Nd2NiO4 (neodymium nickel oxide) (I4/mmm), -2% biaxial strain in the (110) plane
functional: LAK
theoretical Eg: 0.00 eV

Rh3Si2 (rhodium silicide) (P-3m1), +2% biaxial strain in the (0001) plane
functional: DFT-r2SCAN
theoretical Eg: 0.00 eV

TaAs2 (C2/m)
functional: DFT-PBEsol
theoretical Eg: 0.00 eV

MoGeSi (I4mm), +2.4% biaxial strain in the (110) plane
functional: DFT-PBE
theoretical Eg: 0.00 eV

AlGa2SbAs2 (Cm), +2% biaxial strain in the (001) plane
functional: GW (G₀W₀@PBE)
theoretical Eg: 1.09 eV

TiWNiCu intermetallic (P4mm)
functional: DFT-PBEsol
theoretical Eg: 0.00 eV

AuAg2In intermetallic (P-6m2)
functional: DFT-r2SCAN
theoretical Eg: 0.00 eV

PtNbP2F2 (P3m1), at 1.5 GPa
functional: revPBE
theoretical Eg: 0.00 eV

Ni3Fe (Pmmn), +1.5% shear strain between [100] and [001]
functional: PW91
theoretical Eg: 0.00 eV

ZnCl2 (zinc chloride) (P-3m1)
functional: HSEsol
theoretical Eg: 5.55 eV

Cu2Se (copper(I) selenide) (Pn-3m), at 1.5 GPa
functional: DFT-HSE06
theoretical Eg: 2.90 eV
measured: Cu2Se (phase not stated) at ambient pressure: band gap = 1.23 eV

NiCu2Zn (P4/mmm), +1.5% uniaxial strain along [001]
functional: DFT-r2SCAN
theoretical Eg: 0.00 eV

cubic SrTiO3 (Pm-3m), +0.8% biaxial strain in the (001) plane
functional: GW (G₀W₀@PBE)
theoretical Eg: 3.13 eV
measured: unstrained SrTiO3 (perovskite, Pm-3m): band gap = 3.25 eV (indirect)

Zr2HfGeO8 (Pm)
functional: DFT-HSE06
theoretical Eg: 5.48 eV

NbTa3O8 (niobium tantalum oxide) (Immm)
functional: DFT-PBEsol
theoretical Eg: 0.00 eV

ZrS2 (zirconium disulfide) (P-3m1)
functional: PBE+D3(BJ)
theoretical Eg: 0.65 eV
measured: band gap = 1.68 eV (1T octahedral layered)

NaNbN2 (sodium niobium nitride) (R-3m)
functional: GW (G₀W₀@PBE)
theoretical Eg: 1.63 eV

MoSSe (P-6m2)
functional: DFT-HSE06
theoretical Eg: 1.17 eV
measured: MoSSe (P3m1): optical gap = 1.68 eV (film, 1 layer, photoluminescence)

TiNbMoN3 (P3m1)
functional: rVV10
theoretical Eg: 0.00 eV

In3GaTe4 (indium gallium telluride) (I422), -1.6% uniaxial strain along [001]
functional: DFT-PBEsol
theoretical Eg: 0.00 eV

SnMg2GeO6 (R3), at 4 GPa
functional: PBE0@PBE
theoretical Eg: 5.86 eV

ScSi2NbTe8 (Cm)
functional: DFT-PBEsol
theoretical Eg: 0.00 eV

BaPbZr2O6 (Pmm2), -1.5% biaxial strain in the (100) plane
functional: DFT-r2SCAN
theoretical Eg: 3.92 eV

FeRhGe (iron rhodium germanide) (P-62m), +6.75% shear strain between [11-20] and [1-100]
functional: LAK
theoretical Eg: 0.00 eV